According to r2SCAN meta-GGA, orthorhombic BaSi2 (Pnma) (+2.4% biaxial strain in the (100) plane) has an electron effective mass of 0.45 m0.

According to PET-OMat-S (machine-learned potential), triclinic ordered MgSn0.75Ge0.25As2 (P1, no. 1) (-1% [001] uniaxial strain) has a V/N of 27.8 A^3/atom.

At the DFT (PBEsol) level, monoclinic Te2SeSO8 (Cm, no. 8) (-0.8% [100] uniaxial strain) shows a calculated direct band gap of 2.908 eV.

At the MACE-MPA-0 (machine-learned potential) level, orthorhombic Os2Fe4GaSn (Amm2, no. 38) ((010) in-plane biaxial strain of -1.2%) shows a V/N of 13.6 A^3/atom.

According to vdW-DF-cx, rhombohedral La2PtNi3 (R-3m, no. 166) has a heat of formation of -0.57 eV per atom.

At the TM level, PuSb (P4/mmm) shows a V/N of 24.7 A^3/atom. In the lab, PuSb (Fm-3m) shows a volume of 30.15 Å³/atom (diffraction).

At the r2SCAN meta-GGA level, rhombohedral NaLaZr2O6 (R3, no. 146) shows an electron effective mass of 2.10 m0.

According to DFT-LDA, Ti2Ta2Nb2C3 (C2/m) has a D(E) averaged from about 0.2 eV below to about 0.2 eV above EF of 0.598 states/eV per atom.

According to HSE06+D3(BJ), orthorhombic AlGaS2Se (Cmc21, no. 36) has a threshold energy for strong absorption (10 per micrometer) of 4.213 eV, a R at 589 nm of 19.39 %, an optical constant n at 589 nm of 2.574, an extinction coefficient k at 589 nm of 0.000, an optical constant n at 193 nm of 2.955 and an extinction coefficient k at 193 nm of 1.585.

At the PET-OMat-S (machine-learned potential) level, trigonal Mg4BC (P-3m1, no. 164) (P-3m1 site ordering, fraction of unlike pairs = 0%) shows a total energy with respect to the P3m1-ordered phase of 200.5 meV atom⁻¹.

At the r²SCAN+D3(BJ) level, trigonal Ge3SSe5 (P31m, no. 157) shows a V/N of 22.3 A^3/atom.

At the PBEsol+D3(BJ) level, cubic LaOH (F-43m, no. 216) shows an electron effective mass of 0.87 m0.

According to HSE06 hybrid DFT, rhombohedral TlRhS2 (R3m, no. 160) has a calculated electronic band gap of 0.43 eV.

At the optB88-vdW level, trigonal Mg3N2 (P-3m1, no. 164) shows a hole effective mass (harmonic mean over directions) of 0.392 m0.

According to DFT (PBEsol), hexagonal NiCrSb2 (P63/mmc, no. 194) (remark: not the ground state) has a D(E) averaged from about 0.2 eV below to about 0.2 eV above EF of 0.808 states/eV per atom, a spin polarisation of the electronic states near the Fermi level of -6.18 %, a modulus of rigidity (Hill average) of 44.20 GPa, a Young's modulus (Voigt–Reuss–Hill average) of 111.5 GPa, a C11 of 108.0 GPa and a C12 of 45.43 GPa.

At the SevenNet-l3i5 (machine-learned potential) level, In2CuO4 (I4/mmm) shows a heat of formation of -1.06 eV per atom.